Crystal  Symmetry  experiment  Theory  Remark  Highest zone-center phonon frequency [cm-1]
rhombohedral Ga₂S₃  R3̄m  Ga2S3 (Cc): highest zone-centre phonon = 411 cm⁻¹ (powder, infrared spectroscopy)  r2SCAN+rVV10  without LO-TO splitting  347